First-principles data

Task: estimate the rev-vdW-DF2 result for GeH2Cl2 (space group Cmc21).
Answer: net magnetic moment μ 0.00 μB per atom

Q: What does HSEsol give for tetragonal AgInS2?
A: The volume is 23.9 Å³/atom.
Experiment gives it a volume of 24.16 Å³/atom (diffraction).

Task: estimate the r2SCAN result for GdCu2NiO6 (space group No. 2).
Answer: calculated direct band gap 0.91 eV

Task: estimate the r2SCAN+rVV10 result for Cs2YInBr6 (space group Fm-3m).
Answer: calculated density 3.93 g/cm^3, E_hull (compound itself excluded from the hull) 49 meV atom⁻¹ and atomization energy per atom 3.58 eV atom⁻¹

Task: estimate the r2SCAN result for NaAlSn2S6 (space group No. 43).
Answer: calculated density 2.96 g/cm^3, E_hull (compound itself excluded from the hull) 39 meV atom⁻¹ and atomization energy per atom 3.70 eV atom⁻¹

Task: estimate the HSE06 result for KCuTiSe3 (space group Cmcm).
Answer: volume 23.0 Å³/atom

Task: estimate the PBE result for Mn2O3Br (space group No. 166).
Answer: calculated VBM–CBM gap 0.00 eV

Q: What does PBE give for monoclinic BaCO3?
A: The volume is 16.2 Å³/atom.
Experiment gives BaCO3 (Pnma) a volume of 15.22 Å³/atom (diffraction).

Task: estimate the r2SCAN+D4 result for NbSe2I2 (space group C2/m).
Answer: calculated VBM–CBM gap 1.20 eV

Q: What does PBEsol+DMFT at 600 K, paramagnetic give for MnNbI6 (space group P-31m) (double counting: following, kelvin: 600)?
A: The paramagnetic DFT+DMFT gap is 0.0 eV, the max. long-lived local moment mz (DMFT, PM phase) is 4.8 μB and the highest DMFT-calculated instantaneous local moment along the quantization axis is 4.78 μB.

Task: estimate the r2SCAN+rVV10 result for Rb2NaAcCl6 (space group No. 225).
Answer: E_f -2.44 eV atom⁻¹

Task: estimate the HSE06 result for La2SeS2 (space group No. 62).
Answer: calculated direct band gap 1.49 eV

Q: What does r2SCAN+D3 give for Sb2(NH3)NH2Cl11 (space group No. 1)?
A: The E_f is -0.66 eV atom⁻¹.

Task: estimate the r2SCAN result for Ba4Hg5O8I2 (space group No. 12).
Answer: calculated density 6.85 g/cm^3, E_hull (compound itself excluded from the hull) 46 meV atom⁻¹ and atomization energy per atom 3.43 eV atom⁻¹

Q: What does r2SCAN+U give for LiLaVO4 (space group No. 129)?
A: The calculated density is 5.31 g/cm^3.

Q: What does r2SCAN+rVV10 give for AgBiSe2 (space group P63mc)?
A: The E_f is -0.30 eV atom⁻¹.
As measured, AgBiSe2 (P-3m1) has a formation enthalpy of -94.1 kJ/mol (298 K, EMF).

Q: What does HSE06 give for LiLuZnWO6 (space group R3)?
A: The calculated band-gap energy (incl. SOC) is 4.62 eV and the E_hull (compound itself excluded from the hull) is 72 meV atom⁻¹.

Q: What does r2SCAN+U give for Cs13Fe4O17 (space group P1)?
A: The calculated VBM–CBM gap is 0.33 eV.

Task: estimate the r2SCAN result for MgMn3Co2Ni2 (space group No. 224).
Answer: net magnetic moment μ 1.64 μB per atom

Q: What does r2SCAN+rVV10 give for ordered In0.75Ga0.25Br (space group No. 63)?
A: The E_f is -0.69 eV atom⁻¹.

Q: What does r2SCAN give for VCoBe2 (space group I4/mmm)?
A: The calculated density is 5.43 g/cm^3, the atomization energy per atom is 4.34 eV atom⁻¹ and the total DOS at the Fermi energy is 0.56 per eV per atom.

Q: What does r2SCAN+rVV10 give for Ba2AuBi (space group Fm-3m)?
A: The volume is 35.5 Å³/atom.

Q: What does r2SCAN give for MgRu2Sb (space group No. 194)?
A: The E_f is -0.04 eV atom⁻¹.

Q: What does r2SCAN give for Na2S (space group No. 136)?
A: The net magnetic moment μ is 0.00 μB per atom.

Q: What does r2SCAN+rVV10 give for CsAlTi2O6 (space group C2/m)?
A: The calculated density is 4.23 g/cm^3, the E_hull (compound itself excluded from the hull) is -1 meV atom⁻¹ and the atomization energy per atom is 6.35 eV atom⁻¹.

Q: What does r2SCAN give for Ba2CuPdO4 (space group No. 11)?
A: The calculated density is 6.24 g/cm^3, the E_hull (compound itself excluded from the hull) is 29 meV atom⁻¹ and the atomization energy per atom is 4.74 eV atom⁻¹.

Task: estimate the HSE06 result for Cu2BeSiSe4 (space group No. 7).
Answer: calculated VBM–CBM gap 2.41 eV

Q: What does r2SCAN give for NpGa2 (space group No. 191)?
A: The volume is 21.8 Å³/atom.

Q: What does PBE give for LaAuZn (space group No. 62)?
A: The calculated VBM–CBM gap is 0.00 eV.

Q: What does r2SCAN give for MgPtAu4 (space group Cm)?
A: The net magnetic moment μ is 0.00 μB per atom.

Task: estimate the r2SCAN result for TlYI4 (space group No. 14).
Answer: volume 48.4 Å³/atom

Q: What does r2SCAN give for KAlCr2O8 (space group No. 164)?
A: The net magnetic moment μ is 0.00 μB per atom.